| Crystal | Symmetry | System | Method | Volume [Å³ per atom] | experiment |
|---|---|---|---|---|---|
| orthorhombic HfO2 (hafnium oxide) | No. 61 | - | revPBE | 12.0 | volume = 11.04 Å³/atom (diffraction) |
| zinc-blende SiGe | No. 216 | - | rSCAN | 21.4 | - |
| orthorhombic Cd3ZnS3Se | No. 44 | - | PET-OMat-S (machine-learned potential) | 25.4 | - |
| trigonal InGa3S4 | No. 156 | +1.5% uniaxial strain along [1-100] | MACE-MPA-0+D3(BJ) (machine-learned potential) | 23.3 | - |